DFT results

formula & symmetry & system & experiment & functional & remark & result \\
\hline
Au$_{10}$CdSn & C2 & -0.75% (001) biaxial strain & - & DFT (PBEsol) & - & d$_{max}$ from Cd to its first coordination shell 2.937 Å; perpendicular strain ε$_{⊥}$ along the (001) normal 1.083 % \\
Mg$_{2}$CdIn$_{2}$SiO$_{8}$ & Cm & - & - & rSCAN & - & m$_{e}$* 0.30 m0 \\
BaLaFe$_{2}$O$_{6}$ & Fm$\bar{3}$m & non-spin-polarized & - & RPBE & - & DOS within ~0.2 eV of E$_{F}$ 1.655 states/eV per atom; energy relative to the ferromagnetically initialized state 1042 meV per Fe atom \\
ordered HgSe$_{0.5}$Te$_{0.5}$ & R$\bar{3}$m & - & - & DFT-LDA & - & cell volume per atom 24 Å3/atom \\
thiospinel Co$_{3}$S$_{4}$ & - & +1.5% (110) biaxial strain & - & DFT (PBE) & - & DOS within ~0.4 eV of E$_{F}$ 0.686 states/eV per atom; strain energy 3.855 meV per atom; average in-plane stress (tensile positive) 3.009 GPa \\
ordered Mg$_{0.5}$Zn$_{0.5}$O & P3m1 & uniaxial strain ∥ [1$\bar{1}$00]: -1% & Mg0.5Zn0.5O (alloy): band gap 4.5 eV (film) & revPBE & - & theoretical bandgap 1.8 eV \\
ZrSi4C5 & R3m & - & - & DFT (PBEsol) & - & E$_{f}$ -0.1 eV atom⁻¹ \\
Ti$_{2}$NbCN$_{2}$ & Amm2 & - & - & DFT (PBE) & - & theoretical bandgap 0.0 eV \\
wurtzite InP & - & -1% (0001) biaxial strain & - & DFT (PBEsol) & - & strain energy 2.642 meV per atom; average in-plane stress (tensile positive) -1.471 GPa \\
Ga$_{5}$Al$_{2}$PAs$_{6}$ & R3m & - & - & SevenNet-0 (machine-learned potential) & without LO-TO splitting & highest optical phonon frequency at Γ 353 1/cm \\
NbSnSSe$_{3}$ & P3m1 & - & - & PET-MAD-S 1.6 (machine-learned potential) & doubtful: it includes the strain energy of another functional's geometry & E$_{f}$ -0.5 eV atom⁻¹ \\
HfSnO$_{4}$ & R$\bar{3}$m & at 20 GPa & - & SevenNet-l3i5 (machine-learned potential) & - & cell volume per atom 10 Å3/atom \\
ordered CdSe$_{0.8}$Te$_{0.2}$ & I$\bar{4}$m2 & - & - & DFT (PBEsol) & without LO-TO splitting & highest optical phonon frequency at Γ 191 1/cm \\
GaP & R-3m & - & GaP (F-43m): band gap 2.26 eV (300 K) & DFT-LDA & - & theoretical bandgap 0.7 eV \\
tetragonal cesium thallium iodide (CsTlI2) & No. 123 & - & - & HSE06@PBE & - & theoretical bandgap 3.5 eV \\
RuNi3Ge3Si & Pm & - & - & r²SCAN+rVV10 & - & DOS within ~0.2 eV of E$_{F}$ 0.235 states/eV per atom \\
Fe$_{2}$Co & Fmmm & - & - & LDA (VWN) & - & DOS within ~0.2 eV of E$_{F}$ 0.960 states/eV per atom; mean magnitude of the group velocity on the Fermi surface 3.172 10⁵ m/s; spin polarization around the Fermi energy -29.65 %; largest local spin magnetic moment μ$_{spin}$ 2.431 μB \\
ordered Ba$_{0.5}$Sr$_{0.5}$TiO$_{3}$ & Fm$\bar{3}$m & uniaxial strain ∥ [111]: -1.5% & - & DFT (PBEsol) & - & cell volume per atom 12 Å3/atom \\
AuCuIn$_{8}$ & C222 & -1.5% (001) biaxial strain & - & DFT (PBEsol) & - & average in-plane stress (tensile positive) -1.543 GPa \\
ordered In$_{1.5}$Ga$_{0.5}$NAs & Pmm2 & - & - & PET-MAD-S 1.6 (machine-learned potential) & - & Voigt–Reuss–Hill shear modulus 37.50 GPa; E$_{Hill}$ 98.75 GPa; VRH Poisson's ratio 0.317; empirical Vickers hardness estimate 5.662 GPa; aggregate compressional wave velocity V$_{P}$ 4.776 km s⁻¹; polycrystalline shear wave velocity 2.473 km s⁻¹ \\
ZnTe & P6$_{4}$22 & +0.75% (0001) biaxial strain & unstrained ZnTe (zincblende, F-43m): band gap 2.28 eV (300 K) & HSE06@PBE & - & theoretical bandgap 1.1 eV \\
ordered WS$_{0.75}$Se$_{1.25}$ & P3m1 & - & - & GFN1-xTB (tight binding) & - & m$_{h}$* (harmonic average over directions) 0.727 m0 \\
Ba$_{3}$Ru$_{2}$CoO$_{9}$ & P$\bar{3}$m1 & - & - & DFT (r2SCAN) & - & magnetic moment 0.3 Bohr magnetons per atom \\
ordered TiSi$_{0.75}$Ge$_{0.25}$ & P2/m & -1% (001) biaxial strain & - & DFT (PBE) & - & d$_{max}$ from Ge to its first coordination shell 3.015 Å; perpendicular strain ε$_{⊥}$ along the (001) normal 0.927 % \\
Ag & - & at 7.5 GPa & Ag (Fm-3m) at ambient pressure: plasma energy 9.12 eV (Drude model) & DFT (r2SCAN) & - & DOS within ~0.2 eV of E$_{F}$ 0.246 states/eV per atom; mean magnitude of the group velocity on the Fermi surface 15.02 10⁵ m/s; polarization-averaged intraband plasma energy 9.578 eV; directionally averaged resistivity–mean free path product 8.194 10⁻¹⁶ Ω m² \\
TaTi$_{2}$C$_{2}$Si & P$\bar{6}$m2 & - & - & AM05 & - & DOS within ~0.4 eV of E$_{F}$ 0.360 states/eV per atom \\
NaCl-type LaTe & - & - & volume 33.22 Å³/atom (diffraction) & MACE-MPA-0 (machine-learned potential) & - & cell volume per atom 34 Å3/atom \\
VCo$_{6}$Ge$_{3}$Si$_{3}$ & P6mm & - & - & DFT (PBE) & - & DOS within ~0.4 eV of E$_{F}$ 0.730 states/eV per atom; spin polarization around the Fermi energy 2.15 %; largest local spin magnetic moment μ$_{spin}$ 0.498 μB \\
NbP & P$\bar{6}$m2 & - & - & PW91+SOC & - & DOS within ~0.2 eV of E$_{F}$ 0.263 states/eV per atom \\
B$_{4}$NP$_{2}$As & Amm2 & at 12 GPa & - & DFT (PBE) & doubtful: the gap is so narrow that the bands may be crossed or inverted & theoretical direct gap E$_{g}$,dir 0.017 eV \\
Hf$_{2}$Co$_{2}$Ga & P4/mbm & - & - & DFT (PBE) & - & cell volume per atom 16 Å3/atom \\
In2AlN3 & Cmc21 & - & - & HSE06@PBE & - & theoretical direct gap E$_{g}$,dir 1.448 eV \\